Computed values

trigonal Pt3SeS5 (space group #156) (ε_biax = +3% in the (0001) plane) was studied in r2SCAN meta-GGA (remark: doubtful), where its electronic density of states near the Fermi level (within about 0.2 eV) equals 0.081 states/eV per atom.
Pb2Si3C3Sn2 (space group R3m) (on the lattice of Ge2Si3C3Sn2) was studied in LAK, where its electronic density of states near the Fermi level (within about 0.2 eV) equals 0.215 states/eV per atom.
Within r2SCAN meta-GGA, Y2Re4SiGeC2 (space group Amm2) (-2.4% biaxial strain in the (001) plane) (remark: doubtful: the average over energy may be far from the value at the Fermi level itself, and can even change the other way) is found to have an electronic density of states near the Fermi level (within about 0.2 eV) of 0.499 states/eV per atom.
Within WC, a free-standing 2D crystal of WTe2 (biaxial strain ε∥ = -1.6%) is found to have an electronic density of states near the Fermi level (within about 0.2 eV) of 0.186 states/eV per atom.
Within DFT-LDA, tetragonal Fe2SeTe (space group #99) (under biaxial strain of -3.6% in the (001) plane, other dimensions fixed) is found to have an electronic density of states near the Fermi level (within about 0.2 eV) of 0.822 states/eV per atom, a Fermi-surface average of vF of 2.695 10⁵ m/s, a spin polarisation in the vicinity of the Fermi level of -18.23 %, a largest atomic spin magnetic moment of 1.716 μB, an energy difference ΔE with respect to the unstrained lattice of 35.35 meV/atom and an average in-plane normal stress (+ tensile, − compressive) of -9.665 GPa.
trigonal VSnSe4 (space group #164) was studied in r2SCAN+rVV10, where its electronic density of states near the Fermi level (within about 0.2 eV) equals 0.443 states/eV per atom, its spin polarisation in the vicinity of the Fermi level equals 71.18 % and its largest atomic spin magnetic moment equals 1.529 μB.
trigonal VSn2S6 (space group #164) was studied in r2SCAN meta-GGA (remark: doubtful: the average over energy may be far from the value at the Fermi level itself, and can even change the other way), where its electronic density of states near the Fermi level (within about 0.2 eV) equals 0.284 states/eV per atom.
Within DFT (PBE), rhombohedral ZrVC2 (space group #166) (uniaxial strain ε = -1.2% along [11-20]) is found to have an electronic density of states near the Fermi level (within about 0.2 eV) of 0.452 states/eV per atom, a Fermi-surface average of vF of 3.950 10⁵ m/s, an energy difference ΔE with respect to the unstrained lattice of 2.107 meV/atom and an applied uniaxial stress (σ > 0 for tension) of -5.101 GPa.
Within DFT (PBEsol), Pt3Pd (space group Cmmm) (-1% uniaxial strain along [100]) is found to have an electronic density of states near the Fermi level (within about 0.2 eV) of 1.830 states/eV per atom, an energy difference ΔE with respect to the unstrained lattice of 0.975 meV/atom and an applied uniaxial stress (σ > 0 for tension) of -2.168 GPa.
Within DFT (PBE), tetragonal Ba2NbSnO6 (space group #123) (ε_biax = -2.25% in the (001) plane) is found to have an electronic density of states near the Fermi level (within about 0.2 eV) of 0.309 states/eV per atom.
Within LAK, monoclinic Hf3Zr2C2N3 (space group #8) (ε_biax = -1.5% in the (100) plane) is found to have an electronic density of states near the Fermi level (within about 0.2 eV) of 0.217 states/eV per atom.
MnN (space group Fm-3m) was studied in DFT (PBE) (remark: not the ground state), where its electronic density of states near the Fermi level (within about 0.2 eV) equals 0.658 states/eV per atom, its Fermi-surface average of vF equals 4.985 10⁵ m/s, its spin polarisation in the vicinity of the Fermi level equals -2.97 %, its largest atomic spin magnetic moment equals 2.770 μB and its energy relative to wurtzite equals -0.66 meV/atom. When MnN (theta-MnN, tetragonally distorted NaCl type, I4/mmm) is measured, the ordered moment is 3.3 μB (for Mn, 300 K, neutron powder diffraction).